Relaxed structures from a DFT study of interstitial Zn in AlSb (F-43m); neutral

They can include metastable forms, forms that only their symmetry keeps from distorting, and reference structures, such as a clean host or a free molecule. Many lattices were held, and may come from another functional.

A supercell with the defect (32 Al, 32 Sb and 1 Zn atoms), relaxed in r2SCAN:
65
Lattice="0 12.3673 0 -12.3673 0 0 0 0 12.3673" pbc="T T T"
Al -9.266 3.106 0.015
Al -3.115 3.096 0.005
Al -6.183 6.19 0
Al -0.007 6.204 0.014
Al -9.266 9.248 0.001
Al -3.099 9.277 0.014
Al -6.159 12.355 0.013
Al -0.013 12.36 0.007
Sb -1.542 4.624 1.54
Sb -4.638 7.721 1.547
Sb -7.726 10.807 1.539
Sb -10.822 1.544 1.593
Sb -4.64 1.549 1.563
Sb -7.719 4.659 1.563
Sb -10.822 7.734 1.562
Sb -1.564 10.819 1.567
Al -3.097 0.006 3.107
Al -6.182 3.1 3.097
Al -0.005 3.101 3.118
Al -9.27 6.198 3.103
Al -3.091 6.172 3.082
Al -6.181 9.267 3.091
Al -0.009 9.274 3.096
Al -9.264 12.347 3.102
Sb -7.719 1.537 4.627
Sb -4.637 4.64 4.638
Sb -10.82 4.656 4.641
Sb -7.722 7.731 4.649
Sb -1.553 7.721 4.626
Sb -10.821 10.806 4.636
Sb -4.636 10.811 4.633
Sb -1.557 1.554 4.651
Al -9.265 3.094 6.154
Al -3.099 3.102 6.188
Al -6.179 6.181 6.188
Al -0.009 6.191 6.176
Al -9.272 9.273 6.181
Al -3.091 9.267 6.176
Al -6.179 12.358 6.171
Al -0.007 12.355 6.164
Sb -10.821 1.547 7.683
Sb -4.639 1.538 7.714
Sb -7.725 4.623 7.724
Sb -1.562 4.661 7.722
Sb -10.823 7.726 7.714
Sb -4.636 7.73 7.728
Sb -7.717 10.811 7.715
Sb -1.542 10.808 7.723
Al -6.156 3.098 9.268
Al -0.011 3.105 9.264
Al -9.264 6.195 9.253
Al -3.093 6.2 9.28
Al -6.18 9.272 9.268
Al -0.004 9.253 9.269
Al -3.111 12.347 9.256
Al -9.261 12.365 9.269
Sb -1.597 1.542 10.812
Zn -10.821 1.552 10.822
Sb -7.678 1.551 10.831
Sb -10.821 4.686 10.82
Sb -4.636 4.656 10.823
Sb -7.72 7.722 10.809
Sb -1.555 7.739 10.835
Sb -10.819 10.779 10.822
Sb -4.637 10.806 10.82

A supercell with the defect (108 Al, 108 Sb and 1 Zn atoms), relaxed in r2SCAN:
217
Lattice="0 18.5509 0 -18.5509 0 0 0 0 18.5509" pbc="T T T"
Al -6.183 0.001 0
Al -15.447 3.104 0.012
Al -9.273 3.094 -0.002
Al -3.12 3.104 0.007
Al -12.361 6.197 0.01
Al -0.009 6.214 0.013
Al -15.458 9.289 0.004
Al -9.276 9.284 0.001
Al -3.098 9.282 0.002
Al -6.187 12.374 0.01
Al -0.001 12.378 0.008
Al -15.444 15.436 0.006
Al -3.102 15.463 0.014
Al -12.333 18.539 0.012
Al -0.01 18.547 0.009
Sb -7.73 4.64 1.546
Sb -1.545 4.636 1.543
Sb -4.637 7.726 1.545
Sb -13.913 10.836 1.548
Sb -7.73 10.822 1.548
Sb -1.546 10.822 1.546
Sb -10.819 13.914 1.545
Sb -13.911 17.006 1.546
Sb -7.73 17.006 1.546
Sb -17.002 1.547 1.6
Sb -4.649 1.549 1.561
Sb -10.81 1.553 1.56
Sb -13.897 4.656 1.568
Sb -16.999 7.744 1.557
Sb -10.818 7.745 1.552
Sb -17.01 13.921 1.562
Sb -4.647 13.919 1.559
Sb -1.564 17.003 1.57
Al -9.269 0.001 3.1
Al -3.101 0.008 3.109
Al -12.358 3.1 3.105
Al -6.192 3.096 3.103
Al -0.009 3.107 3.121
Al -15.453 6.197 3.103
Al -9.276 6.187 3.09
Al -3.091 6.18 3.09
Al -12.371 9.286 3.093
Al -6.187 9.268 3.086
Al -0.002 9.28 3.097
Al -15.462 12.371 3.097
Al -9.276 12.368 3.091
Al -3.097 12.363 3.088
Al -12.366 15.459 3.09
Al -6.187 15.469 3.101
Al -0.009 15.462 3.106
Al -15.445 18.541 3.121
Sb -10.817 4.649 4.647
Sb -4.638 4.639 4.641
Sb -13.912 7.744 4.647
Sb -7.729 7.726 4.637
Sb -1.546 7.726 4.636
Sb -17.006 10.822 4.639
Sb -10.82 10.822 4.638
Sb -4.64 10.81 4.628
Sb -13.912 13.913 4.637
Sb -7.729 13.91 4.637
Sb -1.552 13.901 4.637
Sb -10.82 17.002 4.637
Sb -7.733 1.549 4.652
Sb -13.903 1.552 4.651
Sb -1.556 1.553 4.657
Sb -17.003 4.654 4.65
Sb -17.011 17.002 4.655
Sb -4.646 17.013 4.653
Al -6.188 0.006 6.198
Al -0.003 0.005 6.195
Al -15.462 3.094 6.188
Al -9.278 3.097 6.19
Al -3.098 3.101 6.2
Al -12.371 6.189 6.186
Al -6.184 6.183 6.185
Al -0.001 6.194 6.194
Al -15.463 9.282 6.188
Al -9.278 9.269 6.179
Al -3.098 9.267 6.176
Al -12.369 12.362 6.18
Al -6.186 12.355 6.173
Al -0.006 12.359 6.181
Al -15.462 15.448 6.185
Al -9.279 15.45 6.18
Al -3.096 15.451 6.178
Al -12.363 18.546 6.186
Sb -10.82 1.542 7.729
Sb -17.007 1.552 7.741
Sb -4.643 1.551 7.743
Sb -13.914 4.639 7.732
Sb -7.729 4.638 7.732
Sb -1.548 4.649 7.742
Sb -17.007 7.741 7.737
Sb -10.821 7.727 7.73
Sb -4.638 7.727 7.73
Sb -13.912 10.819 7.73
Sb -7.726 10.806 7.722
Sb -1.552 10.81 7.72
Sb -17.007 13.896 7.724
Sb -10.818 13.897 7.724
Sb -4.64 13.898 7.718
Sb -13.91 16.991 7.724
Sb -7.73 16.99 7.725
Sb -1.547 16.991 7.725
Al -12.363 3.091 9.271
Al -6.186 3.1 9.283
Al -0.002 3.099 9.284
Al -15.46 6.189 9.273
Al -9.275 6.183 9.276
Al -3.093 6.194 9.287
Al -12.369 9.269 9.272
Al -6.182 9.271 9.276
Al -0.004 9.282 9.277
Al -9.273 12.35 9.267
Al -15.459 12.36 9.272
Al -3.095 12.357 9.265
Al -12.362 15.447 9.267
Al -6.183 15.442 9.265
Al 0.001 15.444 9.267
Al -15.455 18.544 9.268
Al -9.272 18.542 9.264
Al -3.097 18.539 9.266
Sb -13.903 1.536 10.81
Sb -7.73 1.536 10.809
Sb -1.558 1.54 10.808
Sb -10.82 4.635 10.821
Sb -4.645 4.65 10.828
Sb -17.01 4.655 10.825
Sb -13.912 7.727 10.822
Sb -7.729 7.727 10.822
Sb -1.549 7.747 10.829
Sb -17.005 10.82 10.82
Sb -10.819 10.807 10.816
Sb -4.638 10.819 10.82
Sb -13.906 13.899 10.81
Sb -7.728 13.897 10.81
Sb -1.548 13.9 10.81
Sb -16.999 16.988 10.807
Sb -10.813 16.993 10.807
Sb -4.639 16.988 10.81
Al -15.446 3.1 12.342
Al -0.009 18.533 12.335
Al -9.267 3.088 12.358
Al -3.102 3.09 12.355
Al -12.366 6.181 12.367
Al -6.184 6.193 12.378
Al -0.006 6.199 12.371
Al -15.458 9.277 12.363
Al -9.273 9.27 12.367
Al -3.092 9.289 12.377
Al -12.363 12.356 12.358
Al -6.182 12.363 12.365
Al 0 12.364 12.361
Al -15.448 15.448 12.352
Al -9.271 15.446 12.354
Al -3.091 15.447 12.357
Al -12.354 18.541 12.352
Al -6.186 18.538 12.351
Sb -17.006 1.541 13.86
Sb -10.81 1.538 13.899
Sb -4.648 1.537 13.895
Sb -13.913 4.636 13.915
Sb -7.73 4.637 13.913
Sb -1.569 4.65 13.895
Sb -17.009 7.746 13.916
Sb -10.82 7.727 13.913
Sb -4.642 7.747 13.921
Sb -13.911 10.818 13.911
Sb -7.729 10.819 13.911
Sb -1.547 10.836 13.924
Sb -16.998 13.905 13.898
Sb -10.814 13.9 13.9
Sb -4.638 13.91 13.911
Sb -13.894 16.988 13.891
Sb -7.728 16.991 13.902
Sb -1.544 16.993 13.902
Al -12.336 3.103 15.447
Al -0.012 3.102 15.445
Al -12.353 15.45 15.443
Al -0.005 15.434 15.446
Al -15.443 18.542 15.447
Al -3.116 18.53 15.438
Al -6.182 3.087 15.453
Al -15.446 6.211 15.452
Al -9.268 6.191 15.461
Al -3.097 6.195 15.455
Al -12.362 9.277 15.458
Al -6.184 9.289 15.467
Al 0 9.291 15.467
Al -15.455 12.368 15.453
Al -9.275 12.361 15.453
Al -3.096 12.376 15.469
Al -6.188 15.449 15.455
Al -9.267 18.544 15.451
Sb -13.857 1.546 17.008
Sb -7.729 1.544 17.002
Sb -1.601 1.543 16.998
Zn -17.001 1.55 17.001
Sb -4.648 4.648 16.996
Sb -17.007 4.688 17.005
Sb -10.815 4.654 17.012
Sb -13.905 7.743 17.015
Sb -7.73 7.743 17.009
Sb -1.554 7.744 17.005
Sb -17.004 10.838 17.011
Sb -10.82 10.822 17.004
Sb -4.642 10.834 17.017
Sb -13.9 13.908 16.993
Sb -7.731 13.901 17.001
Sb -1.555 13.921 17.019
Sb -17.002 16.959 17.004
Sb -10.81 16.992 16.995
Sb -4.647 16.992 17.006
Al -6.188 6.189 18.549
Al -12.361 12.369 18.547
Al -9.268 15.453 18.548

A supercell with the defect (32 Al, 32 Sb and 1 Zn atoms), relaxed in HSE06 with r2SCAN's correction to the forces for the k-mesh:
65
Lattice="0 12.3073 0 -12.3073 0 0 0 0 12.3073" pbc="T T T"
Al -9.205 3.102 0.025
Al -3.097 3.086 0.007
Al -6.15 6.16 0.003
Al -0.006 6.174 0.006
Al -9.219 9.212 0.007
Al -3.087 9.22 0.004
Al -6.131 12.301 0.005
Al -0.027 12.282 0.028
Sb -1.534 4.612 1.534
Sb -10.767 7.693 1.549
Sb -4.617 7.686 1.543
Sb -7.687 10.769 1.535
Sb -10.769 1.538 1.583
Sb -4.615 1.539 1.55
Sb -7.67 4.637 1.566
Sb -1.564 10.744 1.563
Al -6.144 3.08 3.087
Al -0.008 3.085 3.098
Al -9.23 6.162 3.086
Al -3.072 6.151 3.071
Al -6.153 9.229 3.075
Al -0.001 9.224 3.084
Al -9.218 12.298 3.093
Al -3.085 12.304 3.085
Sb -7.68 1.537 4.617
Sb -1.55 1.537 4.616
Sb -10.772 4.627 4.618
Sb -4.61 4.621 4.614
Sb -7.686 7.689 4.615
Sb -1.543 7.692 4.611
Sb -10.766 10.758 4.614
Sb -4.616 10.762 4.615
Al -9.222 3.085 6.134
Al -3.086 3.077 6.146
Al -0.007 6.162 6.146
Al -9.227 9.219 6.144
Al -6.147 12.301 6.146
Al -0.005 12.299 6.133
Al -6.149 6.153 6.152
Al -3.073 9.233 6.152
Sb -10.769 1.539 7.651
Sb -4.616 1.534 7.682
Sb -7.688 4.613 7.688
Sb -1.566 4.638 7.67
Sb -10.77 7.69 7.68
Sb -4.612 7.694 7.685
Sb -7.672 10.741 7.67
Sb -1.532 10.767 7.692
Al -6.134 3.084 9.221
Al -0.025 3.103 9.205
Al -9.22 6.17 9.218
Al -3.087 6.162 9.228
Al -6.144 9.221 9.226
Al -0.006 9.209 9.224
Al -9.205 12.284 9.205
Al -3.092 12.296 9.22
Zn -10.774 1.534 10.774
Sb -7.651 1.539 10.769
Sb -1.582 1.538 10.769
Sb -4.618 4.626 10.77
Sb -10.768 4.656 10.768
Sb -7.682 7.69 10.766
Sb -1.551 7.691 10.77
Sb -10.769 10.728 10.771
Sb -4.614 10.757 10.768

A supercell with the defect (32 Al, 32 Sb and 1 Zn atoms), relaxed in PBEsol with r2SCAN's correction to the forces for the k-mesh:
65
Lattice="0 12.3379 0 -12.3379 0 0 0 0 12.3379" pbc="T T T"
Al -9.237 3.105 0.022
Al -3.108 3.089 0.001
Al -6.17 6.173 -0.001
Al -0.006 6.191 0.013
Al -3.095 9.251 0.015
Al -6.146 12.331 0.012
Al -0.017 12.326 0.013
Sb -1.538 4.613 1.534
Sb -4.629 7.697 1.545
Sb -7.707 10.784 1.533
Sb -10.795 1.54 1.585
Sb -4.626 1.545 1.56
Sb -7.694 4.647 1.567
Sb -10.792 7.715 1.556
Sb -1.561 10.787 1.565
Al -3.087 0.006 3.099
Al -6.16 3.092 3.097
Al -0.005 3.094 3.107
Al -9.245 6.184 3.097
Al -3.081 6.155 3.075
Al -6.166 9.247 3.08
Al -0.005 9.249 3.088
Al -9.243 12.317 3.094
Sb -7.701 1.531 4.616
Sb -1.553 1.552 4.639
Sb -10.795 4.645 4.628
Sb -4.625 4.635 4.633
Sb -7.703 7.716 4.636
Sb -1.549 7.703 4.614
Sb -10.797 10.781 4.626
Sb -4.625 10.787 4.62
Al -9.244 3.087 6.138
Al -3.096 3.092 6.174
Al -6.165 6.173 6.176
Al -0.01 6.175 6.159
Al -9.254 9.247 6.167
Al -3.08 9.25 6.158
Al -6.165 12.327 6.157
Al -0.007 12.329 6.151
Sb -10.795 1.544 7.67
Sb -4.629 1.529 7.7
Sb -7.707 4.614 7.702
Sb -1.564 4.651 7.7
Sb -10.8 7.704 7.698
Sb -4.621 7.72 7.708
Sb -7.699 10.779 7.696
Sb -1.537 10.784 7.706
Al -6.144 3.091 9.244
Al -0.017 3.102 9.235
Al -9.245 6.175 9.232
Al -6.164 9.248 9.248
Al -0.004 9.232 9.247
Al -9.235 12.33 9.241
Al -3.102 12.316 9.239
Al -3.088 6.188 9.256
Zn -10.794 1.55 10.797
Sb -7.668 1.548 10.803
Sb -1.587 1.538 10.787
Sb -4.627 4.644 10.794
Sb -10.797 4.667 10.797
Sb -7.704 7.701 10.783
Sb -1.552 7.721 10.809
Sb -10.794 10.76 10.795
Sb -4.628 10.781 10.799
Al -9.244 9.228 12.335
